Sb in No. 221 by PBE -> mean atomic volume 30.0 A^3/atom [experiment: volume = 31.55 Å³/atom (diffraction)]
CoNi3Ge4 in No. 6, (001)-plane biaxial strain: -2.4% by PBEsol -> first-shell Ge bond distance (max.) 2.769 Å, strain perpendicular to the (001) plane 2.865 %
SnTe in No. 194, initial structure: wurtzite by PBEsol -> mean atomic volume 39.0 A^3/atom [experiment: SnTe (Fm-3m): volume = 31.11 Å³/atom (diffraction)]
PbP in No. 123 by optB88-vdW -> density of states within about 0.2 eV of the Fermi energy 0.604 states/eV per atom
MgZnO2 in P3m1, +3% biaxial strain in the (0001) plane by PBEsol -> mean atomic volume 12.0 A^3/atom
HfTiN in No. 31, +2.4% biaxial strain in (010), no Poisson relaxation by PBEsol -> density of states within about 0.2 eV of the Fermi energy 0.494 states/eV per atom, energy relative to the unstrained structure 20.34 meV/atom, ⟨σ∥⟩ (tension positive) 9.795 GPa
Sc7InN8 in No. 10, (001)-plane biaxial strain: -1.5% by PBE -> harmonic average of the effective mass of holes over crystal directions 0.422 m_e, energy relative to the unstrained structure 7.999 meV/atom, ⟨σ∥⟩ (tension positive) -7.216 GPa
NaP2BiSe6 in No. 4, (001)-plane biaxial strain: +1% by HSE06@PBE -> calculated min. direct gap 2.595 eV
In4HfZrSi2O14 in No. 8 by HSEsol -> calculated min. direct gap 4.553 eV
Rb2SnGeI6 in No. 123 by PBEsol -> unit-cell parameter a 6.003 Å, lattice parameter c 11.97 Å, D_calc 4.325 g/cc, average nearest-neighbor distance ⟨dNN⟩ 3.191 Å
TiSiO4 in P2, -0.8% uniaxial strain along [010] by revPBE -> calculated min. direct gap 4.094 eV
Cd3F2Br4 in No. 139, (001)-plane biaxial strain: +0.8% by HSE06@PBE -> calculated min. direct gap 2.935 eV
GaSb by PBE+D3(BJ) (remark: without LO-TO splitting) -> highest optical phonon frequency at Γ 224 cm-1 [experiment: highest zone-centre phonon = 226 cm⁻¹ (by Raman scattering, on a bulk sample)]
Ba2SbTaO6 in No. 123 by LAK (remark: doubtful: it includes the strain energy of another functional's geometry) -> formation energy per atom -2.73 eV atom⁻¹
B2 RuGa by PBEsol -> density of states within about 0.2 eV of the Fermi energy 0.880 states/eV per atom, Fermi velocity averaged over the Fermi surface 4.876 10⁵ m/s, Hill shear modulus 102.5 GPa, VRH Young's modulus 267.9 GPa, second-order elastic constant C11 333.2 GPa, second-order elastic constant C12 178.9 GPa
Nb3VSe4Te4 in P3m1 by PBE+D3(BJ) -> formation energy per atom -0.61 eV atom⁻¹
AuAg2Sb in No. 156 by RPBE -> density of states within about 0.2 eV of the Fermi energy 0.374 states/eV per atom
In2Sn in No. 225, lattice fixed to that of Mg2Sn by PBEsol -> Fermi velocity averaged over the Fermi surface 9.960 10⁵ m/s, isotropically averaged Drude plasma energy 5.684 eV, orientation-averaged ρλ product 18.99 10⁻¹⁶ Ω m²
SrLaGaO4 in No. 107, +1.5% biaxial strain in (110), no Poisson relaxation by PBEsol -> average nearest-neighbor distance ⟨dNN⟩ 2.129 Å, shortest O–X distance (X in the first shell) 1.942 Å, first-shell O bond distance (max.) 2.438 Å
CoNiSi4 in No. 166, -2.4% biaxial strain in (0001), no Poisson relaxation by PET-MAD-S 1.6 (machine-learned potential) -> energy relative to the unstrained structure 19.38 meV/atom, ⟨σ∥⟩ (tension positive) -10.98 GPa
cubic BaCl2 in Fm-3m by LDA -> Hill shear modulus 13.72 GPa, VRH Young's modulus 36.99 GPa, ν_VRH 0.348, longitudinal wave velocity of the polycrystalline aggregate 3.935 km s⁻¹, isotropic aggregate VS 1.901 km s⁻¹
CsCl-type MgAg, (001)-plane biaxial strain: +3% by PBE (remark: without LO-TO splitting) -> highest optical phonon frequency at Γ 185 cm-1
MoReS2Se2 in No. 187 by rSCAN (remark: doubtful: it includes the strain energy of another functional's geometry) -> formation energy per atom -0.57 eV atom⁻¹
Pb3SnTi2O9 in No. 99 by PBE -> formation energy per atom -1.99 eV atom⁻¹
Ga2PAs in No. 156, P3m1 ordering, 17% unlike pairs by PBEsol -> mean atomic volume 21.3 A^3/atom
rock-salt GeSe in No. 225, (001)-plane biaxial strain: +3% by revPBE -> energy relative to the unstrained structure 16.96 meV/atom, ⟨σ∥⟩ (tension positive) 3.552 GPa
ZrTi5N6 in No. 12, under uniaxial strain of +0.5% in the [100] direction by MS2 -> density of states within about 0.4 eV of the Fermi energy 0.401 states/eV per atom
SrHfSi3O9 in No. 188 by r²SCAN -> harmonic average of the effective mass of holes over crystal directions 2.831 m_e
InSbPAs in No. 25, (010)-plane biaxial strain: +0.75% by PBEsol -> mean atomic volume 22.7 A^3/atom
InP, +2.4% shear, axes [110] and [001] by PET-MAD-S 1.6 (machine-learned potential) (remark: without LO-TO splitting) -> highest optical phonon frequency at Γ 295 cm-1 [experiment: unstrained InP (zinc blende (B3), F-43m): highest zone-centre phonon = 306.9 cm⁻¹ (confocal micro-Raman)]
Ca2P in R-3m, -0.5% biaxial strain in the (0001) plane by LAK -> density of states within about 0.2 eV of the Fermi energy 0.444 states/eV per atom, Fermi velocity averaged over the Fermi surface 3.873 10⁵ m/s
zinc-blende ZnS in F-43m by PET-OMAD-S (machine-learned potential) -> formation energy per atom -0.83 eV atom⁻¹ [experiment: formation enthalpy = -202.9 kJ/mol (sphalerite, 298 K)]